Computed values

Within LDA, Ga1 S3 Sb1 (C2/m) (remark: doubtful) is found to have an average electron effective mass of 0.48 m_0.
Within RPBE, Si4 Ta3 Zr1 (Pmm2) (at 3 GPa) is found to have a calculated energy band gap of 0.00 eV.
Within r²SCAN, bunsenite (NiO) (at 20 GPa) (remark: doubtful) is found to have a volume per atom of 8.1 A^3/atom. Measurements on NiO (Fm-3m) at ambient pressure find a volume of 9.12 Å³/atom (diffraction).
Within PBE0@PBE, Al4 As2 P1 Sb1 (Pmm2) is found to have a calculated direct band gap of 2.145 eV.